First-principles data

[r2SCAN] GdRuC2 [Cmcm]: net spin moment = 1.71 Bohr magnetons per atom
[HSE06] 2H-WSe2 [P6_3/mmc]: computed direct band gap = 1.94 eV; vs experiment: smallest direct gap 1.69 eV (0 K, reflectance of the A exciton)
[PBE] CsAl3S5 [P21]: V/N = 25.7 A^3/atom
[r2SCAN] LiPaO3 [R-3]: V/N = 14.0 A^3/atom